Simulation summary

Cd$_5$S$_2$Se$_3$ (Cm, No. 8), Li atom occupying a Cd lattice site ($\mathrm{Li_{Cd}}$) (site 4 of 5), 1 in 15 by r2SCAN meta-GGA → theoretical largest gap near E$_F$ 1.345 eV, theoretical HOMO-LUMO energy gap ΔE$_{HL}$ 0.000 eV
RbLaSe$_2$ (R$\bar{3}$m, No. 166), Br atom occupying a Se lattice site ($\mathrm{Br_{Se}}$), 12.5% Br by LAK → theoretical largest gap near E$_F$ 2.633 eV, theoretical HOMO-LUMO energy gap ΔE$_{HL}$ 0.000 eV
Ca$_2$VO$_3$ (C2/m, No. 12), neutral Ca-site vacancy ($\mathrm{v_{Ca}}$), 48-atom cell by DD-RSH-CAM (remark: doubtful) → theoretical largest gap near E$_F$ 1.321 eV
Li2PdTeO6 (R3) by HSE06 hybrid DFT → theoretical largest gap near E$_F$ 3.828 eV, theoretical HOMO-LUMO energy gap ΔE$_{HL}$ 3.828 eV
LaZn$_3$N$_3$ (P6$_3$/mmc, No. 194), neutral Zn-site vacancy ($\mathrm{V_{Zn}}$) (3-fold site), 42-atom cell by r2SCAN meta-GGA (remark: doubtful: the moment doesn't fit the electron count, so bands are partly filled on this k-mesh) → theoretical largest gap near E$_F$ 0.658 eV, theoretical HOMO-LUMO energy gap ΔE$_{HL}$ 0.000 eV
CdSnGe2O7 (Imma) by LAK → theoretical largest gap near E$_F$ 1.741 eV, theoretical HOMO-LUMO energy gap ΔE$_{HL}$ 1.741 eV
Cu$_2$Al$_2$SSe$_3$ (C2, No. 5), Sb atom occupying a Se lattice site ($\mathrm{Sb_{Se}}$) (site 2 of 2), 1 in 18 by DD-RSH-CAM → theoretical largest gap near E$_F$ 1.360 eV, total magnetization of the cell 1 Bohr magnetons, maximum atom-resolved spin moment 0.387 Bohr magnetons
Sr$_2$PbSnO$_6$ (P2$_1$/c, No. 14), neutral Pb-on-Sn antisite ($\mathrm{Pb_{Sn}}$), 40-atom cell by HSE06 hybrid DFT → theoretical largest gap near E$_F$ 2.034 eV, theoretical HOMO-LUMO energy gap ΔE$_{HL}$ 2.034 eV
TiIrCoSi (F-43m), Ge substituting for Si, 1 in 8 by r2SCAN meta-GGA (remark: not the ground state) → theoretical largest gap near E$_F$ 0.228 eV, theoretical HOMO-LUMO energy gap ΔE$_{HL}$ 0.228 eV
rhombohedral BiAlO3 (R3c), Sb substituting for Bi, 1 in 8 by DD-r2SCANH → theoretical largest gap near E$_F$ 4.426 eV, theoretical HOMO-LUMO energy gap ΔE$_{HL}$ 4.426 eV
NiIn2GeO6 (R3), neutral Ge-on-Ni antisite, 40-atom cell by HISS (remark: doubtful) → theoretical largest gap near E$_F$ 2.426 eV
FeF$_3$ (I4$_1$/amd, No. 141), Mg atom occupying a Fe lattice site ($\mathrm{Mg_{Fe}}$), 1 in 8 by WC (remark: doubtful: the moment doesn't fit the electron count, so bands are partly filled on this k-mesh) → theoretical largest gap near E$_F$ 0.449 eV, theoretical HOMO-LUMO energy gap ΔE$_{HL}$ 0.000 eV
Mo$_4$Se$_3$Te$_5$ (Pm, No. 6) by r2SCAN+rVV10 → theoretical largest gap near E$_F$ 0.903 eV, theoretical HOMO-LUMO energy gap ΔE$_{HL}$ 0.903 eV
Sr5As3H (P63/mcm), P substituting for As, 1 in 12 by HSE06 hybrid DFT → theoretical largest gap near E$_F$ 1.292 eV, theoretical HOMO-LUMO energy gap ΔE$_{HL}$ 1.292 eV
Al4P3As (Pmm2), Ga substituting for Al (next to 4 P), 1 in 16 by r2SCAN+rVV10 → theoretical largest gap near E$_F$ 1.642 eV, theoretical HOMO-LUMO energy gap ΔE$_{HL}$ 1.642 eV
BaPd$_2$S$_4$ (P2$_1$/m, No. 11) by DFT-LDA → theoretical largest gap near E$_F$ 0.812 eV, theoretical HOMO-LUMO energy gap ΔE$_{HL}$ 0.812 eV
Ba$_3$CaFe$_2$O$_9$ (P$\bar{3}$m1, No. 164) by DD-PBE0 → theoretical largest gap near E$_F$ 1.748 eV, theoretical HOMO-LUMO energy gap ΔE$_{HL}$ 1.748 eV, maximum atom-resolved spin moment 2.373 Bohr magnetons
LiBaInCl6 (P312), neutral Cl interstitial, 27-atom cell by HSE06 hybrid DFT → theoretical largest gap near E$_F$ 2.226 eV, theoretical HOMO-LUMO energy gap ΔE$_{HL}$ 2.129 eV, total magnetization of the cell 1 Bohr magnetons, maximum atom-resolved spin moment 0.561 Bohr magnetons
YAlCO (P6$_3$mc, No. 186), neutral C-site vacancy ($\mathrm{V_{C}}$), 32-atom cell by DFT-LDA → theoretical largest gap near E$_F$ 0.553 eV, theoretical HOMO-LUMO energy gap ΔE$_{HL}$ 0.000 eV
In$_3$N$_2$P (R3, No. 146), neutral P-site vacancy ($\mathrm{V_{P}}$) (site 1 of 2), 24-atom cell by HSE06 hybrid DFT → theoretical largest gap near E$_F$ 0.322 eV, theoretical HOMO-LUMO energy gap ΔE$_{HL}$ 0.000 eV
Mg$_3$ZnO$_4$ (C2/c, No. 15), Li atom occupying a Mg lattice site ($\mathrm{Li_{Mg}}$) (site 2 of 2), 1 in 12 by HSE06 hybrid DFT (remark: doubtful: the k-mesh, or the interpolation on it, may be too coarse) → theoretical largest gap near E$_F$ 4.822 eV, theoretical HOMO-LUMO energy gap ΔE$_{HL}$ 0.000 eV, total magnetization of the cell 0.500 Bohr magnetons, maximum atom-resolved spin moment 0.048 Bohr magnetons
BaV$_2$O$_6$ (C2/m, No. 12), neutral O-site vacancy ($\mathrm{v_{O}}$) (site 3 of 3), 27-atom cell by HSE06 hybrid DFT → theoretical largest gap near E$_F$ 2.724 eV, theoretical HOMO-LUMO energy gap ΔE$_{HL}$ 1.401 eV, total magnetization of the cell 2 Bohr magnetons, maximum atom-resolved spin moment 1.173 Bohr magnetons
w-BN (P6$_3$mc, No. 186), Fe atom occupying a B lattice site ($\mathrm{Fe_{B}}$), 1 in 36 by r2SCAN meta-GGA (remark: doubtful) → theoretical largest gap near E$_F$ 2.473 eV [lab value: undoped BN (hexagonal layered, P63/mmc): band gap 6.08 eV (two-photon excitation spectroscopy)]
KLaSiSe$_4$ (P2$_1$, No. 4), neutral Se-site vacancy ($\mathrm{V_{Se}}$) (site 2 of 4), 28-atom cell by HSE06 hybrid DFT → theoretical largest gap near E$_F$ 2.498 eV, theoretical HOMO-LUMO energy gap ΔE$_{HL}$ 2.498 eV